NiPd3O6 (Pbam) | r²SCAN+U | max. atomic moment: 1.71 μB | μ_0M_s: 0.00 T | energy gain of the FM state over the most stable alternative spin configuration: -8 meV per magnetic atom
GeO2 (I4/m) | HSE06 | volume: 11.3 Å³/atom [expt.: GeO2 (P42/mnm): volume = 9.23 Å³/atom (diffraction)]
SnO2 (Pbca) | r²SCAN | formation enthalpy: -1.81 eV atom⁻¹ [expt.: SnO2 (rutile, P42/mnm): formation enthalpy = -138.8 kcal/mol]
orthorhombic IrPS (Pmn2_1, no. 31) | r²SCAN | modulus of rigidity (G): 119 GPa | E-modulus: 296 GPa
monoclinic CsCdTe2 (101) surface (P2_1/c, no. 14) | r²SCAN+rVV10 (remark: perhaps lowered by a distortion) | E_surf: 0.20 J/m2
CsNbO2F2 (Amm2) | r²SCAN | bulk modulus B0: 59 GPa
hexagonal CaGaC3 (P6/mmm, no. 191) | phonons alone in PBEsol, at 300 K | electron mean free path at 300 K: 15.2 nm
LiTb3Ir2 (P-3m1) | isotropic Eliashberg theory in r²SCAN | Tc (isotropic Migdal–Eliashberg): 0.0 K
trigonal CuIn4Se6 (P3_1, no. 144), temperature: 300 | Boltzmann equation in PET-MAD, on a structure that the potential relaxed and DFT didn't | direction-averaged lattice thermal conductivity at 300 K from the phonon BTE with a machine-learning interatomic potential: 1.06 W m-1 K-1 | largest principal value of the lattice thermal conductivity tensor at 300 K (machine learning interatomic potential, phonon BTE): 1.19 W m-1 K-1 | min. principal κL (300 K, BTE, MLIP): 1.00 W m-1 K-1 | ratio of κL along the most conductive direction to that along the least conductive at 300 K (Boltzmann transport, ML interatomic potential): 1.19 | direction-averaged LTC in the isotopically pure limit at 300 K (MLP-based phonon BTE): 1.07 W m-1 K-1 | MLIP-predicted mean relative line width of the phonon modes at 300 K from the Peierls-Boltzmann equation: 2.22 %
tetragonal HgAsP (111) surface (P4_12_12, no. 92) | r²SCAN (remark: may be polar) | E_surf: 0.46 J/m2
orthorhombic Pd3P4S2 (Pbca, no. 61), temperature: 300 | Boltzmann equation in r²SCAN+rVV10 | Tr(κL)/3 at 300 K from DFT (r2SCAN) and the Boltzmann transport equation: 21.09 W m-1 K-1 | vdW-corrected r2SCAN phonon thermal conductivity κph in the direction of poorest heat conduction at 300 K: 3.94 W m-1 K-1 | max/min LTC anisotropy at 300 K (DFT-r2SCAN + BTE): 7.71 | mode-averaged phonon linewidth normalized by frequency at 300 K in r2SCAN with van der Waals corrections: 0.5 % | ratio of coherence conductivity κc to total lattice thermal conductivity κL at 300 K (BTE with the r2SCAN functional): 0.52 %
orthorhombic VSi2 (Fddd, no. 70) | PBEsol | formation enthalpy: -0.57 eV atom⁻¹ [expt.: VSi2 (P6422): formation enthalpy = -112 kJ/mol, or -0.388 eV per atom (give or take 0.021, by high-temperature calorimetry)]
orthorhombic BaPd (010) surface (Cmcm, no. 63) | r²SCAN | E_surf: 0.33 J/m2
Ba3GaN3 (P63/m), temperature: 300 | r²SCAN | phonon thermal conductivity κph in the direction where it is highest, from the Boltzmann equation with r2SCAN at 300 K: 3.25 W m-1 K-1 | Tr(κL)/3 of the isotopically pure material at 300 K (BTE, r2SCAN functional): 2.30 W m-1 K-1 | four-phonon scattering rate of heat-carrying phonons normalized to their total rate at 300 K (Boltzmann equation, r2SCAN functional): 11.6 % | phonon mean-free-path at a normalised accumulated thermal conductivity of 0.5 at 300 K (Peierls–Boltzmann equation, r²SCAN): 22.2 nm | lattice thermal conductivity κa at 300 K from r2SCAN BTE calculations: 1.82 W m-1 K-1 | b-axis lattice thermal conductivity at 300 K from the Boltzmann transport equation with r2SCAN: 1.82 W m-1 K-1
trigonal SrLaFe9Pt3InSb36 (P3, no. 143) | r²SCAN | volume: 23.0 Å³/atom
orthorhombic Cs3VTe3S (Pnma, no. 62), temperature: 300 | r²SCAN+rVV10 | phonon thermal conductivity κph in the direction where it is highest, from the Boltzmann equation with r2SCAN at 300 K: 0.21 W m-1 K-1 | Tr(κL)/3 of the isotopically pure material at 300 K (BTE, r2SCAN functional): 0.20 W m-1 K-1 | four-phonon scattering rate of heat-carrying phonons normalized to their total rate at 300 K (Boltzmann equation, r2SCAN functional): 22.0 % | phonon mean-free-path at a normalised accumulated thermal conductivity of 0.5 at 300 K (Peierls–Boltzmann equation, r²SCAN): 4.8 nm | lattice thermal conductivity κa at 300 K from r2SCAN BTE calculations: 0.20 W m-1 K-1 | b-axis lattice thermal conductivity at 300 K from the Boltzmann transport equation with r2SCAN: 0.19 W m-1 K-1
monoclinic CdInGeSb3 (P2_1, no. 4) | r²SCANh | magnetic moment per atom: 0.00 μB per atom
tetragonal Ag3TaO4 (P4_122, no. 91) | r²SCANh | magnetic moment per atom: 0.00 μB per atom
zinc-blende BeS (F-43m) | Boltzmann equation in r²SCAN | ratio of coherence conductivity κc to total lattice thermal conductivity κL at 300 K (BTE with the r2SCAN functional): 0.50 % | max/min LTC anisotropy at 300 K (DFT-r2SCAN + BTE): 1.00 | 300 K lattice thermal conductivity (LTC) in the lowest-κ direction from r2SCAN Boltzmann transport calculations: 149.90 W m-1 K-1 | mean relative phonon linewidth at 300 K (BTE, r2SCAN): 0.31 % | Tr(κL)/3 at 300 K from DFT (r2SCAN) and the Boltzmann transport equation: 149.90 W m-1 K-1 | direction-averaged κL (r2SCAN, 300 K, 20 nm grains): 21.4 W m-1 K-1
CaCdTaN3 (Cc) | r²SCANh | formation enthalpy: -0.96 eV atom⁻¹
orthorhombic PdS2 (Pnnm, no. 58) | r²SCAN | formation enthalpy: -0.26 eV atom⁻¹ [expt.: PdS2 (Pbca): formation enthalpy = -81 kJ/mol, or -0.28 eV/atom (298 K, thermochemical tables)]
trigonal Hf24N23 (P31m, no. 157), wavelength: 633, thickness: 10 | r²SCAN | spectrally averaged (400–700 nm) volume-normalised absorption of a small nanosphere in water: 35.8 μm² per μm³ | spectrally averaged (700–1350 nm) volume-normalised absorption of a small nanosphere in water: 3.4 μm² per μm³ | avg. imaginary dielectric constant from band-to-band transitions (800–2500 nm): 59.5
rhombohedral Mg2Hf3N5 (R-3m, no. 166) | r²SCAN | minimum over directions of the r2SCAN phonon-limited resistivity ρ at 300 K: 70.56 micro-ohm cm | ratio of the largest to the smallest principal resistivity calculated with r2SCAN: 50.02 | Ziman resistivity ρe-ph at T = 77 K (r²SCAN): 16.61 micro-ohm cm | temperature coefficient of the phonon-limited resistivity at 300 K: 0.390 % per K | Drude mean free time of electrons at 300 K from the r2SCAN functional: 4.0 fs | ħω_p (r²SCAN): 3.43 eV
monoclinic CsLiBe2I3BrCl2 (C2, no. 5) | r²SCAN+rVV10 | volumetric mass density: 3.53 g/cc | formation energy ΔEcp relative to the most competing phases: 93 meV per atom | cohesive energy (E_coh): 3.20 eV atom⁻¹